{"compound": "zirconium tungsten carbide (ZrWC2)", "space_group": "#187", "method": "PBEsol", "bulk modulus B0 [GPa]": 309}
{"compound": "Ba3SrCl8", "space_group": "Pm-3m", "method": "PBEsol", "calculated density [g/cm^3]": 3.558, "average distance from each atom to its closest neighbor [Å]": 3.055, "lattice parameter a [Å]": 7.150, "mean bond length at the Sr site for 8-fold coordination [Å]": 3.034, "mean bond length at the Ba site for 8-fold coordination [Å]": 3.117}
{"compound": "W3Ta intermetallic", "space_group": "#131", "method": "MACE-MPA-0 (machine-learned potential)", "min. optical phonon freq. at Γ (imag. as negative) [1/cm]": 65.32}
{"compound": "α-GeTe", "system": "1 GPa", "method": "HSE06@PBE", "calculated direct gap Eg,dir [eV]": 0.944}
{"compound": "ZnSiN2", "space_group": "#166", "method": "PBE+D3", "hole effective mass (harmonic mean over directions) [m_e]": 0.675}
{"compound": "NiAgRu2 intermetallic", "space_group": "#139", "method": "PET-OMat-S (machine-learned potential)", "remark": "without LO-TO splitting", "maximum zone-center phonon frequency (no LO-TO splitting) [1/cm]": 235}
{"compound": "K4TeSe", "space_group": "P4/mmm", "method": "PBEsol", "calculated density [g/cm^3]": 2.482, "average distance from each atom to its closest neighbor [Å]": 3.368, "mean bond length at the Te site for 8-fold coordination [Å]": 3.459, "mean bond length at the Se site for 8-fold coordination [Å]": 3.350}
{"compound": "alpha-KHF2", "expt.": "bulk modulus 25.1 GPa (powder)", "method": "PBEsol", "bulk modulus B0 [GPa]": 29}
{"compound": "ZnAl2S4", "space_group": "Fd-3m", "expt.": "volume 17.88 Å³/atom (diffraction)", "method": "PBEsol+D3", "average volume per atom [Å³ per atom]": 17}
{"compound": "half-Heusler TiNiGe", "method": "LDA", "effective mass of electrons [m_e]": 0.87}
{"compound": "zirconium vanadium boride (ZrV2B6)", "space_group": "#166", "method": "PBEsol", "density of states N(E) averaged over approximately EF ± 0.4 eV [states/eV per atom]": 0.399, "Voigt–Reuss–Hill shear modulus [GPa]": 225.2, "Hill-averaged Young's modulus [GPa]": 529.2, "highest Γ-point phonon frequency of the simulation cell [1/cm]": 935.7, "mixing enthalpy with respect to P6/mmm ZrB2 and P6/mmm VB2 [meV per atom]": 98.20, "isotropic Poisson ratio (VRH)": 0.175}
{"compound": "zinc-blende InP", "system": "ε_[110] = -1.2%, uniaxial", "method": "PET-MAD-S 1.6 (machine-learned potential)", "energy difference ΔE with respect to the unstrained lattice [meV per atom]": 1.125, "longitudinal stress in uniaxial tension (+) or compression (−) [GPa]": -1.084}
{"compound": "body-centered cubic Nb", "system": "uniaxial ε_[110] = -3%, ε⊥ = 0", "method": "TPSS", "density of states N(E) averaged over approximately EF ± 0.2 eV [states/eV per atom]": 1.466, "mean Fermi velocity ⟨vF⟩ [10⁵ m/s]": 5.732}
{"compound": "rock-salt CaSe", "method": "optB88-vdW", "effective mass of electrons [m_e]": 0.39}
{"compound": "CdAu5", "space_group": "F-43m", "method": "PET-OMat-S (machine-learned potential)", "remark": "without LO-TO splitting", "maximum zone-center phonon frequency (no LO-TO splitting) [1/cm]": 216}
{"compound": "rock-salt ZrC", "space_group": "Fm-3m", "system": "+1.5% biaxial strain in the (001) plane", "expt.": "unstrained ZrC (cubic (A1), Fm-3m): resistivity 42 μΩ cm", "method": "r²SCAN", "phonon resistivity ρph perpendicular to c at T = 300 K [μΩ·cm]": 21.00, "phonon-limited resistivity along the c axis at 300 K [μΩ·cm]": 19.41, "electron-phonon mass enhancement parameter λ": 0.210, "average distance an electron travels between collisions at 300 K [nm]": 18.62}